Calculated properties

## YBi2O4Cl [P4/mmm]
PBEsol results
calculated band gap Eg: 1.28 eV
measured: band gap 2.5 eV (powder, diffuse reflectance)